tetragonal Pb2SnTiO6 [P4mm], +2.4% uniaxial strain parallel to [110]
functional: DFT (r2SCAN)
CBM effective mass: 0.55 m_e

Ga2TeSe, sheet, +2% uniaxial strain along a shortest lattice vector
functional: DFT (PBEsol)
remark: doubtful
ionization energy: 5.45 eV

Si6CGe5 [P3m1]
functional: DFT-LDA
average DOS within approximately ±0.4 eV of the Fermi level: 0.077 states/eV per atom

L12 Fe3Pt
functional: vdW-DF-cx
second-order elastic constant C12: 164.9 GPa
second-order elastic constant C44: 95.86 GPa
largest atomic spin magnetic moment: 2.596 Bohr magnetons
Poisson's ratio νH in the Hill approximation: 0.381
observed: ordered moment = 2.7 μB (for Fe)

orthorhombic Sb2SSeI2 [Pmn2_1], biaxial ε∥ = -2%, (001) plane
functional: PBE+D3(BJ)
maximum distance from I to its first-shell neighbors: 3.151 Å
lattice strain perpendicular to the (001) planes: 2.120 %

hexagonal TaNb4N5 [P-6m2], biaxial ε∥ = +1.2%, (11-20) plane
functional: DFT (PBE)
average DOS within approximately ±0.2 eV of the Fermi level: 0.087 states/eV per atom

orthorhombic FeCoB2 [Pmn2_1], biaxial ε∥ = +1.5%, (010) plane
functional: DFT-LDA
average DOS within approximately ±0.2 eV of the Fermi level: 0.747 states/eV per atom
spin polarization ratio near the Fermi energy: -70.68 %
largest atomic spin magnetic moment: 0.946 Bohr magnetons

tetragonal BaCaZr2O6 [I-42m]
functional: DFT (PBEsol)
calculated band gap: 3.60 eV